First-principles data

DFT (PBE) gives CsP2S7V (C2) a volume of 27.6 Å³/atom. When it is measured, the volume is 24.78 Å³/atom (293 K, diffraction).
r2SCAN meta-GGA predicts that Fe3AlO6 (R3) has a volume of 9.6 Å³/atom.
r2SCAN meta-GGA gives CrNaO4 (Cmcm) a volume of 16.1 Å³/atom.
r2SCAN+rVV10 gives CuAuSeS3 (P21/m) a volume of 19.6 Å³/atom.
r2SCAN0 predicts that BeF6Th (Fm-3m) has a volume of 15.6 Å³/atom.
r2SCAN meta-GGA predicts that CuPdO2 (I41/amd) has a volume of 11.6 Å³/atom.
r2SCAN meta-GGA predicts that Pd4RbSrTl2 (C2/c) has a volume of 26.5 Å³/atom.
r2SCAN meta-GGA gives Na3Hg (P63/mmc) a volume of 28.1 Å³/atom.